ZrSe2, sheet, +1.2% uniaxial strain along a shortest lattice vector
functional: GLLB-SC
theoretical smallest direct gap: 1.855 eV

Mo3Ga in Cmmm
functional: PET-OMat-S (machine-learned potential)
formation energy: 0.0 eV/atom
experiment: Mo3Ga (Pm-3n): formation enthalpy -66.4 kJ/mol (powder, high-temperature direct synthesis calorimetry)

Zn2SeTe in #160, +2% uniaxial strain along [0001]
functional: SevenNet-0 (machine-learned potential)
volume: 27 Å³/atom

hafnium tin selenide HfSn2Se6, ultrathin sheet, +0.75% biaxial strain in its plane
functional: DFT (PBEsol)
ionization potential: 5.9 eV

rock-salt LiCl in #225, -2% biaxial strain in the (001) plane
functional: PBE+D4
volume: 16 Å³/atom
experiment: unstrained LiCl (Fm-3m): volume 17.00 Å³/atom (diffraction)

SnAs2S2Te2 in I-4m2, on the lattice of SnSb2S2Te2
functional: AM05
density of states within about 0.2 eV of the Fermi level: 0.634 states/eV per atom

Mg4SeTe3 in #156, +1.5% biaxial strain in the (0001) plane
functional: DFT (PBEsol)
theoretical smallest direct gap: 1.882 eV

barium zirconium titanium oxide Ba2ZrTiO6 in #123
functional: WC
theoretical band gap: 1.8 eV
experiment: Ba2ZrTiO6 (alloy, Pm-3m): band gap 3.3 eV (diffuse reflectance)